Simulation summary

C<sub>8</sub>H<sub>8</sub>BNF<sub>2</sub> (P2<sub>1</sub>); r2SCAN+D4; volume: 9.3 Å³ per atom
Ti3CdC2 (R3m); DFT (r2SCAN); volume: 13.3 Å³ per atom
Na<sub>2</sub>W<sub>2</sub>O<sub>7</sub> (disodium ditungstate) (C2); r2SCANh; volume: 14.1 Å³ per atom; vs experimental value: Na2W2O7 (Cmce): volume = 14.36 Å³/atom (diffraction)
π-stannous sulfide (P2<sub>1</sub>3), no spin; r2SCANh; volume: 25.8 Å³ per atom; vs experimental value: SnS (Pnma): volume = 24.19 Å³/atom (diffraction)
ScBeB (P6<sub>3</sub>/mmc); r2SCAN+rVV10; volume: 11.6 Å³ per atom
Mg<sub>2</sub>InB<sub>2</sub> (P-6m2); DFT (r2SCAN); volume: 14.4 Å³ per atom
A-type lanthanum(III) oxide; DFT (r2SCAN); volume: 16.4 Å³ per atom; vs experimental value: La2O3 (Ia-3): volume = 18.62 Å³/atom (diffraction)
ordered WAs<sub>2</sub>Te<sub>1.5</sub>Se<sub>0.5</sub> (Pm); r2SCAN+rVV10; volume: 24.9 Å³ per atom
As<sub>2</sub>Se<sub>3</sub> (arsenic(III) selenide) (Pnma); r2SCAN+rVV10; volume: 24.9 Å³ per atom; vs experimental value: As2Se3 (P21/c): volume = 25.93 Å³/atom (diffraction)
(NO2)B2F7 (C2/c); r2SCAN+rVV10; volume: 12.6 Å³ per atom
GaGe<sub>2</sub>Si<sub>4</sub>As (R3m); DFT (r2SCAN); volume: 21.4 Å³ per atom
Mg2Au (P4/nmm); DFT (r2SCAN); volume: 19.8 Å³ per atom; vs experimental value: Mg2Au (Pnma): volume = 19.01 Å³/atom (diffraction)
W<sub>4</sub>B<sub>3</sub> (C2/m); DFT (r2SCAN); volume: 11.5 Å³ per atom
Nb3Fe4ZnSb4 (R3m); DFT (r2SCAN); volume: 17.7 Å³ per atom
GaMo<sub>2</sub>ReO<sub>8</sub> (Cm); DFT (r2SCAN); volume: 10.6 Å³ per atom
La<sub>2</sub>SnH (P4/nmm); DFT-LDA; volume: 24.2 Å³ per atom